Calculated properties

We ran GW (G0W0 from PBE) on Ca<sub>3</sub>NSb (space group #221) and found that its calculated minimum vertical band gap is 0.975 eV.
We ran AM05+SOC on MgNiO<sub>2</sub> (space group #141) (ε<sub>biax</sub> = +1% in the (001) plane) (remark: not the ground state) and found that its calculated bandgap is 0.00 eV.
When AgCu<sub>2</sub>Pt (space group #65) is calculated with DFT-PBEsol, the heat of formation is -0.07 eV/atom.
When CdS<sub>3</sub>Zn<sub>2</sub> (space group #36) is calculated with DFT-PBEsol, the calculated bandgap is 1.62 eV.
We ran PET-MAD-S 1.6 (machine-learned potential) on antiperovskite AlCTi<sub>3</sub> (ε<sub>biax</sub> = +1.2% in the (001) plane) and found that its mean atomic volume is 14.7 Å³ per atom.
When Al<sub>4</sub>GaInN<sub>3</sub>P<sub>3</sub> (space group #8) (uniaxial [100] strain of -3%) is calculated with DFT-r2SCAN, the mean atomic volume is 15.6 Å³ per atom.
We ran optB86b-vdW on CoSiTl (space group #11) (remark: doubtful: it relaxed to a cell whose proportions differ from the given one's by over 8%) and found that its mean atomic volume is 16.9 Å³ per atom.
We ran DFT-HSE06 on ZnSiN2 (space group I-42d) (+1.2% biaxial strain in the (001) plane) and found that its calculated minimum vertical band gap is 4.702 eV.
We ran DFT (LDA) on ordered BaHf<sub>0.5</sub>Ti<sub>0.5</sub>RhAs<sub>2</sub> (space group #21) and found that its electronic DOS in a window of about ±0.2 eV centered on the Fermi energy is 0.417 states/eV per atom.
We ran DFT-r2SCAN on Br<sub>4</sub>HgIn<sub>2</sub>Pb (space group #12) and found that its hole effective mass m<sub>h</sub>* harmonically averaged over directions is 0.633 m_e.
We ran DFT-HSE06 on Ca<sub>3</sub>Cd (space group #221) and found that its calculated bandgap is 0.00 eV.
When ordered AgGa<sub>0.5</sub>Al<sub>0.5</sub>S<sub>2</sub> (space group #82) is calculated with DFT (LDA), the hole effective mass m<sub>h</sub>* harmonically averaged over directions is 0.480 m_e, the G<sub>VRH</sub> is 22.89 GPa, the isotropic Young's modulus in the Voigt–Reuss–Hill (VRH) scheme is 62.86 GPa, the elastic modulus C<sub>11</sub> is 104.5 GPa and the elastic modulus C<sub>12</sub> is 74.68 GPa.
We ran DFT-r2SCAN on CoGeTi (space group #189) (ε<sub>biax</sub> = +2.4% in the (0001) plane) (remark: doubtful: the result may have an error that comes from the set-up or the analysis) and found that its lowest zone-center optical phonon frequency (negative if imaginary) is -154.5 cm⁻¹.
We ran HISS on BeZnGe2As4 (space group I-42m) and found that its calculated minimum vertical band gap is 1.032 eV.
We ran EAM (force field) on CoNiPt<sub>2</sub> (space group #12) and found that its mean atomic volume is 12.8 Å³ per atom.
We ran SOGGA11 on Nb<sub>2</sub>O<sub>5</sub> (space group #12) (uniaxial [100] strain of +1.6%) (remark: doubtful: it relaxed to a cell whose proportions differ from the given one's by over 8%) and found that its mean atomic volume is 18.5 Å³ per atom. In experiments on unstrained Nb2O5 (C2/m), the volume is 14.64 Å³/atom (diffraction).
When GaGeO<sub>3</sub> (space group #162) (uniaxial [11-20] strain of -2.4%) is calculated with SevenNet-0 (machine-learned potential), the strain energy is 3.940 meV atom⁻¹ and the uniaxial stress (tension positive) is -3.968 GPa.
When Ba2Au (space group Fm-3m) is calculated with DFT-HSE06 (remark: without LO-TO splitting), the highest-frequency Γ mode without LO–TO splitting is 78 cm⁻¹.
When F<sub>2</sub>MnO<sub>2</sub>Sr<sub>2</sub> (space group #139) is calculated with DFT-HSE06 (remark: not the ground state), the bulk elastic modulus is 104 GPa.
We ran optB86b-vdW on ordered Mg<sub>0.25</sub>Cd<sub>0.25</sub>Zn<sub>0.5</sub>S (space group #8) and found that its hole effective mass m<sub>h</sub>* harmonically averaged over directions is 0.435 m_e.
When ordered BCl<sub>0.5</sub>Br<sub>2.5</sub> (space group #6) is calculated with vdW-DF (remark: doubtful), the hole effective mass m<sub>h</sub>* harmonically averaged over directions is 2.696 m_e.
When Ba<sub>2</sub>LaO<sub>6</sub>Ta (space group #148) (ε<sub>biax</sub> = -2.4% in the (10-10) plane) is calculated with DFT-HSE06, the c lattice constant is 14.44 angstrom, the theoretical density is 7.305 g/cm^3, the mean NN distance is 2.168 angstrom, the shortest bond length from Ba to its first coordination sphere is 2.694 angstrom, the maximum first-shell Ba–neighbour separation r<sub>max</sub> is 2.752 angstrom and the strain along the (10-10) plane normal is 2.330 %.
When ordered Cd<sub>0.5</sub>Hg<sub>0.5</sub>S<sub>0.75</sub>Se<sub>0.25</sub> (space group #25) is calculated with PET-MAD-S 1.6 (machine-learned potential), the G<sub>VRH</sub> is 13.25 GPa, the isotropic Young's modulus in the Voigt–Reuss–Hill (VRH) scheme is 36.75 GPa, the Poisson's ratio ν<sub>H</sub> in the Hill approximation is 0.387, the v<sub>L</sub> (polycrystal) is 3.390 km s⁻¹, the transverse elastic wave velocity in the polycrystal is 1.456 km s⁻¹ and the θ<sub>D</sub> from the mean sound velocity is 164.1 K.
When AgMg<sub>2</sub>Sc (space group #216) is calculated with DFT-PBEsol, the heat of formation is -0.17 eV/atom.